Calculated properties

Compound	Space group	Case	Theory	Remark	Result	experiment
hcp Ag	P63/mmc	-1.5% biaxial strain in the (0001) plane	PET-OMat-S (machine-learned potential)	-	strain-induced change in total energy 3.382 meV per atom; average of the two in-plane principal stresses (tension taken as positive) -2.288 GPa	-
In₂PAs	R3m	biaxial ε∥ = +2.4%, (0001) plane	GFN1-xTB (tight binding)	-	volume 28 Å³ per atom	-
AgPb₃	I4/mmm	biaxial ε∥ = -1.5%, (100) plane	EAM (force field)	-	strain-induced change in total energy 0.908 meV per atom; average of the two in-plane principal stresses (tension taken as positive) -0.392 GPa	-
Ba₃Ti₂SnO₉	Amm2	-	rigid-ion Morse (force field)	doubtful	bulk modulus K 160 GPa	-
Ta₂Zr₃Al	R32	-	PET-OMat-S (machine-learned potential)	without LO-TO splitting	highest phonon wavenumber at q = 0 (without LO–TO splitting) 283 cm-1	-
h-boron nitride	-	[112̄0] axis strained uniaxially by +0.8%	GFN1-xTB (tight binding)	-	volume 9 Å³ per atom	unstrained BN (P63/mmc): volume = 9.04 Å³/atom (diffraction)
CuRhO₂	R3̄m	pressure: 6 GPa	DFT (PBE)	-	electronic DOS in a window of about ±0.2 eV centered on the Fermi energy 0.955 states/eV per atom	-
SbPbBiO₆	P312	-	DFT (PBE)	without LO-TO splitting	highest phonon wavenumber at q = 0 (without LO–TO splitting) 557 cm-1	-